1. beta-VO5S(100) surface: r²SCAN+U surface energy σ 0.59 J/m²
2. IrFe5 in Cmmm, #65: r²SCAN net spin moment 2.45 μ_B/atom
3. AgPt15B16 in Cm, #8, dilute Ag impurity: LDA dopant heat of solution ΔH_sol 1.09 eV, dopant solution energy at the solubility limit 1.09 eV, solute misfit volume ΔV 0.5 Å^3, vacancy–solute binding energy E_b 0.49 eV
4. ZnMg3Te4(100) surface in Pmn21, #31: r²SCAN+rVV10 surface energy σ 0.42 J/m²
5. La2S3 in Pnma, (100) surface: r²SCAN (remark: on (100), next to La and S) DFT-r2SCAN reaction barrier for N2 dissociation from the adsorbed molecular precursor 4.76 eV, E_a(N2(g) dissociative adsorption, r2SCAN) 4.54 eV, r2SCAN energy of N2 fragments coadsorbed on neighboring sites 4.15 eV, transition-state energy E_TS for dissociative adsorption of N2 (r²SCAN) 4.540 eV
6. L12 CuNi3(110) surface: r²SCAN surface energy σ 2.33 J/m²
7. Ru2SrBa3O9(11-3) surface in C2/c, #15: r²SCAN (remark: perhaps lowered by a distortion) surface energy σ 1.03 J/m²
8. hexagonal InGdO3: r²SCAN (on a learned potential's structures, which DFT didn't relax again where its forces were small, with any size correction from that potential's own relaxations) migration energy E_m of H_i along the easiest route 0.567 eV
9. AuRhNb6(201) surface in Pm-3, #200: GGA-PBEsol work function 4.17 eV
10. SnNi4Sc in F-43m, #216: r²SCAN shear modulus of elasticity 66 GPa, E 174 GPa
11. BaLaCuTe3 in Pnma: HSE calculated band-gap energy 1.37 eV
12. InCdPdLi in F-43m, #216: r²SCAN average volume per atom 17.2 Å³ per atom
13. fergusonite NbLaO4(24-1) surface in C2/c, #15: r²SCAN surface energy σ 1.01 J/m²
14. InCdCuSe3(112) surface in I-42d, #122: r²SCAN+rVV10 (remark: may be polar) surface energy σ 0.62 J/m²
15. HgAg2Ca2 in C2/m, #12: GGA-PBEsol theoretical density 6.97 g/cm³, formation energy ΔE_cp relative to the most competing phases 12 meV atom⁻¹, density of states at the Fermi level 0.47 per eV per atom
16. SrRu2Ge2 in I4/mmm: r²SCAN E_f -0.55 eV atom⁻¹
17. Nd2CuSn6 in Cmmm, (061) surface: r²SCAN surface energy σ 0.88 J/m²
18. Cu2GeTe2S(001) surface in Cmc21, #36: r²SCAN+rVV10 surface energy σ 0.39 J/m²
19. SiAsS in P-1, #2: r²SCAN+rVV10 theoretical density 3.22 g/cm³, formation energy ΔE_cp relative to the most competing phases 67 meV atom⁻¹, E_coh 4.00 eV atom⁻¹
20. beta-Li3AsO4: PBE0 calculated smallest valence-to-conduction band separation at the same k-point 7.43 eV, theoretical density 3.19 g/cm³, formation energy ΔE_cp relative to the most competing phases -143 meV atom⁻¹ [measured: density = 3.07 g/cm³ (orthorhombic, 288 K)]
21. GaInAg2Se4 in I-42m, #121: r²SCAN net spin moment 0.00 μ_B/atom
22. thiospinel Rh2CoS4: r²SCAN bulk elastic modulus 106 GPa
23. wurtzite GaAs in P63mc: the study of doping limits (r²SCAN+rVV10, against HSE06's band edges) n-type doping limit below the conduction band minimum -0.13 eV, p-type doping limit above the VBM -1.08 eV
24. zinc-blende AlAs in F-43m: r²SCAN+D4 average volume per atom 22.7 Å³ per atom [measured: volume = 22.67 Å³/atom (diffraction)]
25. Ca3Ga2Sn3O12 in I41/acd: r²SCAN bulk elastic modulus 127 GPa
26. CaGe2B2O8(011) surface in P-1, #2: r²SCAN+rVV10 surface energy σ 0.96 J/m²
27. Nb4Ti3Ba2O18 in P21/c, #14, neutral vacant O site, oxygen chemical potential at its upper limit: r²SCAN+U formation enthalpy 5.61 eV
28. AlLiNa2P2 in Ibam, #72: r²SCAN+rVV10 theoretical density 2.09 g/cm³, formation energy ΔE_cp relative to the most competing phases 7 meV atom⁻¹, E_coh 3.22 eV atom⁻¹
29. HgMg2Te3(010) surface in Cc, #9: the study of adsorption in HSE06+D4 (starting from r²SCAN+rVV10's structures) adsorption energy ΔE_O calculated with HSE06+D4 0.89 eV, adsorption energy ΔE_S calculated with HSE06+D4 0.15 eV, difference in adsorption energies ΔE_ads(O) − ΔE_ads(S) from D4-corrected HSE06 0.74 eV
30. TaP2(20-1) surface in C2/m, #12: r²SCAN surface energy σ 1.64 J/m²
31. Cs3Sb2Br9 in P-3m1, #164: r²SCAN+rVV10 relative area of the {0001} form in the equilibrium morphology 30.3 %
32. palmierite-type Nb2Ba3O8(01-12) surface in R-3m, #166: r²SCAN surface energy σ 0.66 J/m²